r2SCAN meta-GGA gives Zn₂Rb₂PAs in P6̄m2 (remark: doubtful: two programs disagree under PBEsol) a mean lattice thermal conductivity at 300 K of 3.483 W/(m K), a lattice thermal conductivity across the c axis at 300 K of 4.585 W/(m K), a lattice thermal conductivity along the c axis at 300 K of 1.279 W/(m K) and a mean lattice thermal conductivity at 300 K with a single isotope of each element of 3.559 W/(m K).
r2SCAN+SOC gives Cu₂ZnSnS₄ (copper zinc tin sulphide) in I4̄ (+2% [001] uniaxial strain) a computed smallest direct gap of 0.463 eV.
DFT (PBEsol) predicts that Mg4HfGe3O12 in P-1 has a shear modulus (Hill average) of 108.6 GPa, a Young's modulus (Hill average) of 274.2 GPa, a Poisson's ratio (Hill average) of 0.262, a longitudinal speed of sound in a polycrystal of 7.609 km/s and a transverse speed of sound in a polycrystal of 4.319 km/s.
DFT (PBEsol) gives Ag₃KSe₂ in P3̄m1 a hole mass (harmonic mean over directions) of 0.497 m_e, a shear modulus (Hill average) of 8.66 GPa, a Young's modulus (Hill average) of 21.76 GPa, an elastic constant C11 of 39.11 GPa and an elastic constant C12 of 16.48 GPa.
BEEF-vdW gives NiNbSi in Imma a density of states within about 0.2 eV of the Fermi level of 0.705 states/eV per atom.
AM05 predicts that Ge5C in P21 (+1.5% uniaxial strain along [010]) has a density of states within about 0.4 eV of the Fermi level of 0.259 states/eV per atom.
r2SCAN+rVV10 predicts that HfTeH2 in R-3m (remark: without LO-TO splitting) has a top optical phonon of 1290 cm-1.
DFT-LDA predicts that LiNbOsSi in F-43m has an energy of formation of -0.51 eV/atom.
DFT-LDA gives AgSc3As2Se2 in P-4m2 an energy of formation of -0.90 eV/atom.
DFT (PBEsol) predicts that SiSSe in I212121 has an energy of formation of -0.53 eV/atom.
TM gives Ru2AlSi in Fm-3m a volume of 12.6 Å³/atom.
HSE06 hybrid DFT predicts that GaFeMg in I4mm (remark: not the ground state; doubtful) has a volume of 16.7 Å³/atom.
r2SCAN meta-GGA gives AlGaB₂P₄ in Pm (-1.6% biaxial strain parallel to (100)) (remark: without LO-TO splitting) a top optical phonon of 742 cm-1.
OFR2 predicts that Ga₂PN in P4/mmm (-1.2% biaxial strain parallel to (001)) has a volume of 13.0 Å³/atom.
MGGAC predicts that ilmenite-type NiMnO₃ in R3̄ (-3% biaxial strain parallel to (0001), zero out-of-plane strain) has a net moment of 0.20 μB/atom. Measurements on unstrained NiMnO3 (R-3) find a saturation moment per atom of 0.152 μB (0 K).
evGW@r2SCAN predicts that AlGa₃SbAs₃ in Pmm2 has a computed smallest direct gap of 1.408 eV.
DFT-LDA predicts that HgMn3S2Te2 in R3m (remark: not the ground state) has a volume of 25.3 Å³/atom.
rVV10 predicts that SnO (tin(II) oxide) in Pca2₁ has a volume of 20.2 Å³/atom. When SnO (P4/nmm) is measured, the volume is 17.46 Å³/atom (diffraction).
DFT (PBEsol) predicts that YNaSeTe in I2₁2₁2₁ (+1.6% biaxial strain parallel to (001), zero out-of-plane strain) (remark: doubtful: it relaxed to a cell whose proportions differ from the given one's by over 8%) has a lowest optical phonon at the zone centre (negative if imaginary) of 48.69 cm⁻¹, a mean electronic relative permittivity of 6.165 and a long-wavelength refractive index (mean over directions) of 2.483.
PBE0 predicts that GaInZn₄O₇ in P6₃/mmc (-2.4% biaxial strain parallel to (112̄0)) has a computed smallest direct gap of 3.530 eV.
optPBE-vdW gives tetragonal CuSrO₂ (-1.6% biaxial strain parallel to (001)) a density of states within about 0.2 eV of the Fermi level of 0.179 states/eV per atom, a mean Fermi velocity of 6.755 10⁵ m/s, an energy relative to the unstrained cell of 7.758 meV/atom and a mean in-plane stress, positive in tension of -5.618 GPa.
PET-OMat-S (machine-learned potential) predicts that Mn₄CaSrGe₄ in Cmmm has an energy of formation of -0.32 eV/atom.
optB88-vdW gives SrRaSe₂ in R3̄m a mean electron mass of 0.42 m_e.
DFT (PBEsol) predicts that B4NAs2Sb in I-42m (at 0.5 GPa) has a static permittivity of 12.4.
r2SCAN meta-GGA predicts that Ga2Al5P7 in R3m (on the lattice of Ga2Al5As7) has a mean distance to the nearest neighbour of 2.456 Å and a mean distance from the P site to its 4 nearest neighbours of 2.457 Å.
DFT-LDA predicts that SiSn in Pmma (at 4 GPa) has a volume of 24.6 Å³/atom.
MS-B86bl gives Pd₂RhSc in P4/mmm a density of states within about 0.2 eV of the Fermi level of 0.987 states/eV per atom and a mean Fermi velocity of 3.498 10⁵ m/s.
DFT (PBEsol) predicts that Ga₃InSb₃As in Pmm2 has a computed band gap of 0.00 eV.
PET-MAD-S 1.6 (machine-learned potential) gives KNaPbHgCl6 in R3 an elastic Debye temperature of 129.1 K.
PET-OMAD-S (machine-learned potential) gives AlPd₂Mg₂ in Immm a volume of 17.2 Å³/atom.
HSE06 hybrid DFT gives Cr₂MnSe₄ in P1̄ (remark: doubtful) a largest spin moment on one atom of 4.543 μB.
AM05 gives CsNbCl₆ (caesium hexachloroniobate(V)) in R3̄ (8 GPa) a mean electronic relative permittivity of 4.941, a long-wavelength refractive index (mean over directions) of 2.223 and a birefringence (extraordinary less ordinary index) of -0.002.